According to Tersoff (force field), a 2D form of BN (boron nitride) (both in-plane lattice constants changed by +1.6%) has a frequency of the lowest Γ-point optical mode (negative values denote imaginary frequencies) of 891.5 cm^-1.
At the DFT-PBEsol level, PdAuSn6Bi2 [P2] (-2.4% (100) biaxial strain) shows a cell volume per atom of 24.8 Å³ per atom.
In the lab, CrN (Fm-3m) shows a bulk modulus of 257 GPa (powder, 300 K, synchrotron X-ray diffraction in a large-volume press). According to DFT (LDA), B1 chromium nitride (remark: not the ground state) has an incompressibility of 347 GPa.
At the DFT-PBEsol level, NaCl-type thallium iodide shows an average electron effective mass of 0.27 m0.